Simulation summary

Crystal; Symmetry; System; lab value; Theory; Calculated E_g [eV]
Bi2In2S3O3; P1; -; -; DFT-HSE06; 2.12
Mn2CoSn; F-43m; (111)-plane biaxial strain: +1%; -; MS-PBEl; 0.00
orthorhombic YInO3; -; (010)-plane biaxial strain: +1.6%; unstrained YInO3 (P63cm): band gap = 3.8 eV (powder, diffuse reflectance edge); LDA (VWN); 2.63
SrCdIn; Imm2; -; -; HSE12s; 0.00
AsF4; P1; at p = 6 GPa; -; HSE06+D3(BJ); 6.61
Ru4PtAl5; P4/mmm; -; -; DFT (LDA); 0.00
SrHOI; P6_3mc; at p = 6 GPa; -; GLLB-SC; 6.70
Ga2AlP2As; P3m1; -; -; MS0; 2.02
epsilon-Ti2N; P4_2/mnm; -; -; MN15-L; 0.00
CsLuCdBr6; P312; -; -; mBEEF; 4.01
Cr2Ta2C3; C2/m; (010)-plane biaxial strain: +2%; -; MS-PBEl; 0.00
Mg2Cu3S4Te; R3m; ε_[0001] = -3%, uniaxial; -; PBEsol+DMFT; 0.00
InGa5AlAs7; R3m; -; -; r2SCAN0+SOC; 1.91
Hg5S4Se; I4/mmm; same cell size and shape as Pb5S4Se; -; DFT-HSE06; 0.00
Ru2NiAl3; P-3m1; (0001)-plane biaxial strain: +3%; -; DFT-HSE06; 0.00
TaZr3C2N2; P-6m2; -; -; LDA (VWN); 0.00